First-principles data

With r²SCAN, we obtain for NaLi2BrI2 (space group I4/mmm) (4 GPa) a static dielectric constant of 9.0. Calculations on Ti2PtS2Se4 (space group P3m1) (on the lattice of Sn2PtS2Se4) with GAM yield a density of states within about 0.2 eV of the Fermi level of 0.542 states/eV per atom. Calculations on zinc(II) selenide (ZnSe) (space group P3m1) (at the lattice parameters of ZnS) with r2SCAN+D3(BJ) yield a mean electronic relative permittivity of 6.314, a long-wavelength refractive index (mean over directions) of 2.513 and a birefringence (extraordinary less ordinary index) of 0.013. Experiment gives unstrained ZnSe (F-43m) an electronic permittivity of 5.7. Experiment gives unstrained ZnSe (cubic, F-43m) a refractive index of 2.6 (single crystal, at 633 nm). Calculations on BaMgZn2 (space group Fm-3m) with MACE-MPA-0 (machine-learned potential) (remark: without LO-TO splitting) yield a highest zone-center phonon of 132 cm⁻¹. With LDA, we obtain for hafnium(IV) nitride (Hf3N4) (space group C2/m) a volume of 12.6 Å³ per atom. Measurements on Hf3N4 (I-43d) find a volume of 10.75 Å³/atom (diffraction). Calculations on Y3AgAuIn (space group I4/mmm) with LAK (remark: doubtful: it includes the strain energy of another functional's geometry) yield an energy of mixing from Y3Ag2In and Y3Au2In in the P4/mmm structure of -1.735 meV/atom. With optPBE-vdW, we obtain for ZrSSe (space group P2_1/m) (+1.5% (100) biaxial strain, out-of-plane dimension fixed) a lowest optical phonon at the zone centre (negative if imaginary) of 59.11 cm⁻¹. Calculations on Sc2Ru3Ni (space group R-3m) with PBEsol yield a resistivity times mean free path, ρλ (in the basal plane) of 12.02 10⁻¹⁶ Ω m², a resistivity times mean free path, ρλ (along c) of 53.67 10⁻¹⁶ Ω m², a Poisson's ratio (Hill average) of 0.341, a longitudinal speed of sound in a polycrystal of 5.937 km/s, a transverse speed of sound in a polycrystal of 2.916 km/s and an elastic Debye temperature of 393.7 K. With TPSSh, we obtain for rhombohedral boron nitride (+1.5% [11-20] uniaxial strain) a computed smallest direct gap of 5.627 eV. Experiment gives BN (hexagonal (layered), P63/mmc) a smallest direct gap of 6.42 eV (film, 300 K, photocurrent excitation spectroscopy). Calculations on ZrSnO4 (space group Cmmm) with vdW-DF-cx yield a volume of 12.8 Å³ per atom. With PBEsol, we obtain for Mg2CdHg4S7 (space group R3m) ((0001) biaxial strain, ε = +1.5%) an energy relative to the unstrained cell of 3.373 meV/atom and a mean in-plane stress, positive in tension of 1.474 GPa. Calculations on Ba2MgCu (space group R3m) (at the lattice parameters of Ba2MgPd) with HSE06 yield a computed band gap of 0.00 eV. Calculations on Sr2MgCrO6 (space group I4/m) with WC (remark: doubtful: it includes the strain energy of another functional's geometry) yield a formation energy of -2.48 eV per atom. With HSE03, we obtain for Nd2AuZnSi2 (space group P-6m2) (2 GPa) (remark: doubtful: the run may have ended in a false, metastable or unconverged electronic or spin state) a largest spin moment on one atom of 3.524 μB. With r²SCAN, we obtain for YSc2AlN4 (space group R-3m) ((10-10) biaxial strain, ε = -1.6%) a lowest optical phonon at the zone centre (negative if imaginary) of 139.5 cm⁻¹. Calculations on YAgS2 (space group P-42_1m) with rev-vdW-DF2 yield a computed band gap of 1.24 eV. With r²SCAN, we obtain for Co2Ni3Ag (space group P4/mmm) ((001) biaxial strain, ε = -1.5%) a volume of 11.6 Å³ per atom. With r²SCAN, we obtain for Zr3MoIr2 (space group Cmmm) (at the lattice parameters of Ti3MoIr2) a density of states within about 0.2 eV of the Fermi level of 0.415 states/eV per atom. Calculations on AgSb (space group I4_1/amd) with r²SCAN yield a resistivity times mean free path, ρλ (along c) of 8.123 10⁻¹⁶ Ω m². Calculations on TaNb3Se2 (space group P4mm) (-1.5% biaxial strain in the (001) plane) with vdW-DF3-opt2 yield a volume of 18.5 Å³ per atom. With r2SCAN+D3(BJ), we obtain for Cs2SnCl4Br2 (space group C2/m) (remark: doubtful) a hole mass (harmonic mean over directions) of 2.127 m_e. With PET-MAD-S 1.6 (machine-learned potential), we obtain for Rb2Na2TiTe4 (space group C222) a formation energy of -1.12 eV per atom. Calculations on tribromoborane (BBr3) (space group P6_3/m) (4 GPa) with rVV10 yield a volume of 24.0 Å³ per atom. As measured, BBr3 (P63/m) at ambient pressure has a volume of 30.65 Å³/atom (diffraction). Calculations on HfPt (space group P2_1/m) with HSE06 yield a formation energy of -1.28 eV per atom. Experiment gives HfPt (phase not stated) a formation enthalpy of -226.7 kJ/mol (crystal structure not reported).